DFT results

With mBEEF, we obtain for SnTe₃ (P4/nmm) a density of states within about 0.2 eV of the Fermi level of 0.433 states/eV per atom.
Calculations on Pb2Sc2O5 (C2/m) with MACE-MPA-0 (machine-learned potential) (remark: without LO-TO splitting) yield a top optical phonon of 613 cm-1.
With MS2, we obtain for TaSiC2 (P3m1) (+1.6% biaxial strain in the (0001) plane) a density of states within about 0.4 eV of the Fermi level of 0.313 states/eV per atom.
With PET-MAD-S 1.6 (machine-learned potential), we obtain for ordered CsSn₀.₅Ge₀.₅I₃ (R3m) (+2% [112̄0] uniaxial strain, lateral dimensions fixed) (remark: doubtful: the cells may differ in a second way, such as a distortion that only some of them made, so their differences needn't come from the stated change) an energy relative to the unstrained cell of -1.486 meV/atom and a uniaxial stress, positive in tension of 0.360 GPa.
Calculations on Mn3IrRhSe8 (Cm) (at 4 GPa) with CHGNet 0.3.0 (machine-learned potential) (remark: not the ground state) yield a volume of 18.0 Å³/atom.
With MACE-MPA-0 (machine-learned potential), we obtain for Y₂CN₂O₂ (P6₃/mmc) a shear modulus (Hill average) of 38.93 GPa, a Young's modulus (Hill average) of 105.4 GPa, an elastic constant C11 of 165.7 GPa, an elastic constant C12 of 93.83 GPa, an elastic constant C13 of 80.60 GPa and an elastic constant C33 of 248.4 GPa.
Calculations on MnPb₄ (Fmmm) (biaxially strained by -1% in the (001) plane) with GGA-PBEsol (remark: not the ground state; doubtful: the average over energy may be far from the value at the Fermi level itself, and can even change the other way) yield a density of states within about 0.4 eV of the Fermi level of 0.646 states/eV per atom.
Calculations on ZrO₂ (P3₁21) with MACE-MPA-0 (machine-learned potential) yield a volume of 25.8 Å³/atom. When ZrO2 (P21/c) is measured, the volume is 11.74 Å³/atom (diffraction).
With HSE, we obtain for Mg₂OsGa₃ (R3̄m) (remark: doubtful: it includes the strain energy of another functional's geometry) an energy of formation of -0.23 eV/atom.
With MACE-MPA-0 (machine-learned potential), we obtain for ordered SnZnTe₀.₇₅Se₁.₂₅ (Cmm2) (Cmm2-type order, 42% pairs of dissimilar atoms) (remark: doubtful: it includes the strain energy of another functional's geometry) an energy relative to the Cmm2 order with 58% unlike pairs of 0.594 meV/atom.
Calculations on Ru₂PtAl₃ (P4/mmm) (5 GPa) with r²SCAN yield a volume of 13.2 Å³/atom.
Calculations on Cu₃Ag₃In₂ (R3̄m) with PET-OMat-S (machine-learned potential) yield a volume of 16.8 Å³/atom.
Calculations on Sc₂PtGa (P4/mmm) with MS-B86bl yield an energy of formation of -0.96 eV/atom.
With r²SCAN, we obtain for Pt2Al3 (P-3m1) (+2.25% shear strain between [0001] and [1-100]) a mean distance to the nearest neighbour of 2.510 Å, a shortest distance from Pt to its first shell of neighbours of 2.494 Å and a longest distance from Pt to its first shell of neighbours of 2.989 Å.
With MACE-MPA-0 (machine-learned potential), we obtain for Cd₇S₅SeTe (R3m) (remark: without LO-TO splitting) a top optical phonon of 243 cm-1.
With GGA-PBEsol, we obtain for Nb3W4Mo (P4/mmm) (-3% uniaxial strain along [110]) a density of states within about 0.2 eV of the Fermi level of 0.474 states/eV per atom, an energy relative to the unstrained cell of 12.68 meV/atom and a uniaxial stress, positive in tension of -8.176 GPa.
Calculations on BiSb₃S₃Te₃ (Imm2) with MACE-MPA-0 (machine-learned potential) (remark: doubtful: it relaxed to a cell whose proportions differ from the given one's by over 8%; without LO-TO splitting) yield a top optical phonon of 227 cm-1.
With PET-OMat-S (machine-learned potential), we obtain for Mg2Zn2Se3Te (P3m1) (on the lattice of Cd2Zn2Se3Te) an elastic constant C44 of 16.06 GPa, a Poisson's ratio (Hill average) of 0.282, a longitudinal speed of sound in a polycrystal of 3.884 km/s, a transverse speed of sound in a polycrystal of 2.140 km/s and an elastic Debye temperature of 233.2 K.
With SevenNet-l3i5 (machine-learned potential), we obtain for FeNi₄In₅ (P4/mmm) a volume of 15.7 Å³/atom.
Calculations on ZrPtSe₃Te (Cm) (1.5 GPa) with r²SCAN+D3(BJ) yield a density of states within about 0.2 eV of the Fermi level of 0.209 states/eV per atom.
Calculations on PbSi₇C₃Ge₅ (R3m) (12 GPa) with HSE12 yield a density of states within about 0.4 eV of the Fermi level of 0.055 states/eV per atom.
Calculations on AgS₂TaO₇ (Cmcm) with r²SCAN+D3(BJ) yield a lattice constant a of 10.80 Å, a lattice constant b of 7.693 Å, a lattice constant c of 7.166 Å, a density of 5.184 g/cm³ and a mean distance to the nearest neighbour of 1.687 Å.
With HSE06+D3, we obtain for TiSHCl (R3m) (biaxially strained by +0.8% in the (0001) plane) a lattice constant a of 3.266 Å, a lattice constant c of 19.22 Å, a density of 3.266 g/cm³, a mean distance to the nearest neighbour of 2.179 Å, a shortest distance from Ti to its first shell of neighbours of 1.886 Å and a longest distance from Ti to its first shell of neighbours of 1.886 Å.
With HISS, we obtain for VNi₇ (Fm3̄m) a density of states within about 0.2 eV of the Fermi level of 0.168 states/eV per atom, a spin polarisation near the Fermi level of 53.03 % and a largest spin moment on one atom of 2.373 μB.